With HSE06, with the vacuum from r²SCAN+rVV10, we obtain for the tetragonal SnS2(001) surface [P42/nmc] a HSE06 ionization potential of 6.77 eV and an electron affinity χ of the lowest-energy surface calculated with HSE06 of 4.68 eV. Measurements on SnS2 (2H polytype, hexagonal layered, P-3m1) find an ionisation energy of 6.44 eV (single crystal, (001) face, 300 K, XPS valence band and secondary electron cut-off) and an electron affinity of 4.16 eV (single crystal, (001) face, 300 K, IPES and XPS secondary electron cut-off).
Calculations on the (11-20) surface of SrHgP2S6 [P312] (atoms: as cut) with HSE06, with the vacuum from r²SCAN+rVV10 yield a HSE06 ionization potential of 6.87 eV and an EA (HSE06) of 4.44 eV.
Calculations on the cubic AlSb(110) surface with HSE06, with the vacuum from r²SCAN+rVV10 yield a HSE06 ionization potential of 5.21 eV and an electron affinity χ of the lowest-energy surface calculated with HSE06 of 3.45 eV. In the lab, it shows an ionisation energy of 5.22 eV ((110) face) and an electron affinity of 3.65 eV (single crystal, (110) face, photoelectric threshold minus gap).